Within HSE06+D3(BJ), C9H5F3MoO3 (P1) is found to have a volume of 12 Å³ per atom. Measurements on it find a volume of 12.06 Å³/atom (123 K, diffraction).
OsAc$_2$NaSe$_6$ (No. 225) was studied in r2SCAN meta-GGA, where its volume equals 26 Å³ per atom.
Cu$_5$Co$_9$ (No. 38) (+2.4% biaxial strain parallel to (001)) was studied in DFT (PBEsol), where its volume equals 11 Å³ per atom.
L12 Pd3Sn (Pm-3m) (-3% biaxial strain in the (001) plane) was studied in TM, where its volume equals 15 Å³ per atom. In the lab, unstrained Pd3Sn (Pm-3m) shows a volume of 15.61 Å³/atom (diffraction).
Within TM, Ga$_3$Au$_4$La (No. 123) (remark: doubtful: the cell isn't fully relaxed) is found to have a volume of 20 Å³ per atom.
Within HSE03, Ti2NbRuN4 (P-6m2) is found to have a volume of 10 Å³ per atom.
Within r²SCAN-L, cubic inverse perovskite Ca$_3$GeO (external pressure of 3 GPa) is found to have a volume of 20 Å³ per atom. Experimentally, Ca3GeO (Pm-3m) at ambient pressure has a volume of 21.14 Å³/atom (diffraction).
Al$_3$InSbAs$_3$ (No. 25) was studied in HSE06 hybrid DFT, where its volume equals 26 Å³ per atom.
Within DFT (PBEsol), Hg$_4$Cd$_2$S$_3$Se$_3$ (No. 156) (+3.6% biaxial strain parallel to (0001)) is found to have a volume of 28 Å³ per atom.
Within r²SCAN+D3(BJ), Hg$_3$ZnP$_8$ (No. 12) (-0.75% biaxial strain parallel to (100)) is found to have a volume of 20 Å³ per atom.
Within r2SCAN meta-GGA, AgCa$_2$LiCl$_6$ (No. 146) (-1% biaxial strain parallel to (0001)) is found to have a volume of 24 Å³ per atom.
Within DFT (PBEsol), Co$_2$Mn$_2$Y (No. 139) (+0.5% biaxial strain parallel to (110)) (remark: doubtful) is found to have a volume of 15 Å³ per atom.
Ag4CuNiSn2 (Pm) (-1% uniaxial strain along [100]) was studied in r2SCAN meta-GGA, where its volume equals 17 Å³ per atom.
Within SevenNet-l3i5 (machine-learned potential), Zr$_4$C$_2$NO (No. 166) is found to have a volume of 13 Å³ per atom.
chalcopyrite ZnSiP$_2$ (No. 122) (-1.6% biaxial strain parallel to (110)) was studied in DFT (PBEsol), where its volume equals 18 Å³ per atom.
Pb$_4$CaBa (No. 62) (+3% biaxial strain parallel to (010)) was studied in r2SCAN meta-GGA, where its volume equals 35 Å³ per atom.
Within rev-vdW-DF2, V$_2$PtTe$_6$ (No. 12) is found to have a volume of 25 Å³ per atom.
Re$_2$Nb$_2$S$_5$Te$_3$ (No. 156) (+1% biaxial strain parallel to (0001)) was studied in r²SCAN+D3(BJ), where its volume equals 21 Å³ per atom.
Al$_2$PtPdLa$_4$ (No. 25) was studied in PET-OMat-S (machine-learned potential), where its volume equals 27 Å³ per atom.
Ti$_2$HfSi$_3$ (No. 15) was studied in r2SCAN meta-GGA, where its volume equals 16 Å³ per atom.
Within DFT (PBEsol), In$_4$N$_2$PAs (No. 25) (external pressure of 1.5 GPa) is found to have a volume of 20 Å³ per atom.
Within r²SCAN+D3(BJ), SeOCl$_2$ (No. 11) (external pressure of 1 GPa) is found to have a volume of 23 Å³ per atom.
Within r2SCAN meta-GGA, SnK$_2$SeTe (No. 11) (+0.75% strain applied along the [010] axis) is found to have a volume of 40 Å³ per atom.
Ba$_2$TlKBr$_6$ (No. 146) was studied in r2SCAN meta-GGA, where its volume equals 43 Å³ per atom.